PbCdSnTe₃ (lead cadmium tin telluride) in Cm, No. 8 by PBEsol → volume per atom 30.5 Å³ per atom
ordered Hf₀.₅Zr₀.₅O₂ in Pmmn, No. 59, +3% uniaxial strain along [010] by PET-OMAD-S (machine-learned potential) → volume per atom 11.1 Å³ per atom
A15 Mo₃Al in Pm3̄n, No. 223, +2.4% biaxial strain in the (001) plane by r2SCAN → volume per atom 15.7 Å³ per atom
ordered MoS₁.₅Se₀.₅ in Cm, No. 8 by GFN1-xTB (tight binding) (remark: doubtful: it relaxed to a cell whose proportions differ from the given one's by over 8%) → volume per atom 18.2 Å³ per atom
TiSnSe₄ (titanium tin selenide) in P2/m, No. 10, -3% biaxial strain in the (100) plane by PBE+D3(BJ) → volume per atom 22.8 Å³ per atom
ZnSiH₆ in Imma, No. 74 by PBE → volume per atom 11.9 Å³ per atom
CdMg₄S₃Se₂ in R3m, No. 160 by r2SCAN → volume per atom 24.6 Å³ per atom
rutile NbO2 in P42/mnm by revTPSS → volume per atom 12.2 Å³ per atom; vs lab value: NbO2 (I41/a): volume 11.68 Å³/atom (diffraction)
BaHgF₄ (barium mercury fluoride) in R3̄m, No. 166 by PBEsol → volume per atom 16.8 Å³ per atom
HfTiVN₃ (hafnium titanium vanadium nitride) in I4mm, No. 107, +2.4% biaxial strain in the (001) plane by PET-OMat-S (machine-learned potential) → volume per atom 10.6 Å³ per atom
ordered Ni₂Ge₀.₅Si₀.₅ in Pmn2₁, No. 31, +1% uniaxial strain along [010] by PET-MAD-S 1.6 (machine-learned potential) → volume per atom 11.1 Å³ per atom
delta-WN in P-6m2 by SevenNet-l3i5 (machine-learned potential) → volume per atom 10.4 Å³ per atom; vs lab value: volume 10.23 Å³/atom (diffraction)